Calculated properties

Formula, Symmetry, System, Theory, Remark, Result, expt.
orthorhombic PtNO2F6, Cmmm, uniaxial strain ε = +0.8% along [010], LDA, -, net spin moment 0.1 μ_B/atom, -
SrSn2NiF8, P2/m, on the lattice of SrCo2NiF8, SOGGA, -, calculated Eg 0.7 eV, -
trigonal Ta2WS4Se2, P3m1, -, r²SCAN+D3(BJ), -, unit cell dimension a 3.312 angstrom; c-axis length 19.27 angstrom; mass per unit volume 7.544 g/cc; avg. NN distance rNN 2.486 angstrom, -
Ta8Ru3Zn, P4/mmm, -, r²SCAN, -, V/N 16 Å³ per atom, -
VCoSi, F-43m, -, LDA, -, formation enthalpy -0.7 eV per atom, -
Ti2CoPt2CuAl2, P-4m2, -, PET-OMat-S (machine-learned potential), not the ground state, V/N 14 Å³ per atom, -
trigonal Hf3Ti2Se7Te3, P3m1, -, r²SCAN+D3(BJ), -, V/N 25 Å³ per atom, -
BaRuN3, Pmc21, -, vdW-DF-C09, -, density of electronic states g(E) within roughly 0.2 eV on either side of the Fermi level 0.251 states/eV per atom, -
MnP-type molybdenum monoarsenide, Pnma, +2% (001) biaxial strain, LDA, -, density of electronic states g(E) within roughly 0.2 eV on either side of the Fermi level 0.616 states/eV per atom, -
hexagonal CdZnSSe, P63mc, +2% (10-10) biaxial strain, r²SCAN0, -, calculated smallest valence-to-conduction band gap at the same k-point 2.957 eV, "Cd0.5Zn0.5S0.5Se0.5 (wurtzite, P63mc): band gap 2.45 eV (film, 300 K, optical transmission)"
tetragonal SrPtMnGe2, I-4m2, -, LDA, doubtful, "E_MCA (positive: easy axis, negative: easy plane) -0.082 meV atom⁻¹; uniaxial magnetocrystalline anisotropy constant Ku (positive for easy axis) -0.727 MJ/m³; mL (most magnetic element) -0.017 μB", -
trigonal Ta2SiSeTe, P3m1, uniaxial strain ε = +2% along [1-100], PBEsol, -, density of electronic states g(E) within roughly 0.2 eV on either side of the Fermi level 0.276 states/eV per atom, -
SnSi3O6, R3, R3 order with 54% unlike pairs, r²SCAN+rVV10, -, V/N 12 Å³ per atom, -
trigonal Hf3Pt2S7Se3, P3m1, -, HSE06+D3, -, V/N 22 Å³ per atom, -
Ag2CdGeS3Se, Cm, -, GW (G0W0@HSE06), -, calculated smallest valence-to-conduction band gap at the same k-point 1.631 eV, -
rhombohedral Sn4ZnSeTe4, R3m, in the Pb4ZnSeTe4 lattice, HSE06, "doubtful: a control may not isolate what it is meant to, or may not be quite as described", calculated Eg 0.4 eV, -
rhombohedral YAgSe2, R-3m, -, LAK, -, calculated Eg 2.3 eV, -
PtCdIn, P4/nmm, -, PBEsol, -, density of electronic states g(E) within roughly 0.2 eV on either side of the Fermi level 0.433 states/eV per atom, -
hexagonal Sr2CuZn2Sb3, P63/mmc, under 1.5 GPa pressure, r²SCAN, -, relative volume change -2.838 %, -
tetragonal AuCu4, I4/mmm, -, vdW-DF3-opt2, doubtful: it includes the strain energy of another functional's geometry, formation enthalpy 0.0 eV per atom, -
LuVNO, P4/mmm, +4.5% biaxial strain in the (001) plane, PBEsol+DMFT, -, largest lasting magnetic moment of any d shell in the paramagnetic regime 2.835 μB; maximum equal-time d-shell moment 2.933 μB, -
Zn2SbNi3O8, R-3m, -, PBEsol, not the ground state; without LO-TO splitting, highest phonon wavenumber at q = 0 (without LO–TO splitting) 654 cm⁻¹, -
orthorhombic Ba4NiAgO8, Cmmm, uniaxial strain ε = -2% along [100], PBEsol+DMFT, -, largest lasting magnetic moment of any d shell in the paramagnetic regime 0.103 μB; maximum equal-time d-shell moment 1.204 μB; effective mass enhancement 1.133, -
orthorhombic Nb2SbO7F, Cmmm, -, TASK, -, CBM effective mass 0.35 m_e, -
tetragonal TaPt5, P4/mmm, -, PBEsol, -, calculated Eg 0.0 eV, -
HfMo2N2, Immm, -, r²SCAN+SOC, -, formation enthalpy -0.7 eV per atom, -
orthorhombic Ba3Ga2Ge2, Immm, -, r²SCAN, -, V/N 31 Å³ per atom, -
In2Ga2SSe3, Pm, "-3.6% biaxial strain in the (001) plane, other dimensions held", vdW-DF-C09, -, calculated smallest valence-to-conduction band gap at the same k-point 1.359 eV, -
rhombohedral GdNiIn4Ge2, R-3m, -, PBEsol, -, net spin moment 0.9 μ_B/atom, -
SiHI3, P63, at 2 GPa, r²SCAN+D3(BJ), -, V/N 31 Å³ per atom, -
triclinic Cu2Ga2SSe3, P1, -, HSE06, -, calculated smallest valence-to-conduction band gap at the same k-point 1.534 eV, "CuGaS0.5Se1.5 (alloy, I-42d): band gap 1.87 eV (experimental value quoted from Samanta)"
rhombohedral TiTa2MoO6, R3, -, MS-PBEl, doubtful: it includes the strain energy of another functional's geometry, formation enthalpy -2.1 eV per atom, -